Simulation summary

[HSE06] cubic Lu2Si2O7 [Fd-3m], keeping the Sc2Si2O7 lattice: calculated smallest direct gap = 7.359 eV [observed: unstrained Lu2Si2O7 (C2/m): optical gap = 7.15 eV (10 K, exciton peak in synchrotron VUV luminescence excitation)]
[HSE06] orthorhombic Ge2N2O [Cmc21], +1.12% [100]/[010] shear strain: calculated smallest direct gap = 4.605 eV, energy relative to the unstrained cell = 0.276 meV/atom, shear stress = 0.563 GPa
[HSE06] trigonal NaCaInF6 [P3]: calculated smallest direct gap = 6.855 eV
[PBEsol] monoclinic ordered Sr0.5Ca0.5S2 [C2/m]: calculated smallest direct gap = 0.164 eV
[HSE06+D3(BJ)] orthorhombic C2H2N2S [Pnma]: calculated smallest direct gap = 3.212 eV
[TPSSh] trigonal Rb2Sn2AsBi [P3m1]: calculated smallest direct gap = 0.509 eV
[HSE06] orthorhombic Li2MgCl4 [Cmmm]: calculated smallest direct gap = 7.318 eV
[HLE16] orthorhombic AlAsO4 [C2221], -3% equibiaxial strain in (001), other strain components zero: calculated smallest direct gap = 5.017 eV
[DD-r2SCANH] cubic BeZn3Se4 [P-43m], -3% uniaxial deformation along [001]: calculated smallest direct gap = 3.319 eV
[HSE12] monoclinic SnSiSSe3 [P21/m], keeping the SnGeSSe3 lattice: calculated smallest direct gap = 1.812 eV
[HSE06@PBE] cubic Rb2AgBiBr6 [Fm-3m], +2% strain along [111], no Poisson relaxation: calculated smallest direct gap = 3.238 eV
[optB88-vdW] beta-NaFeO2-type ZnGeN2, +2.25% uniaxial deformation along [100]: calculated smallest direct gap = 1.833 eV [observed: ZnGeN2 (Pna21): band gap = 3.4 eV (vapor-liquid-solid grown, photoluminescence)]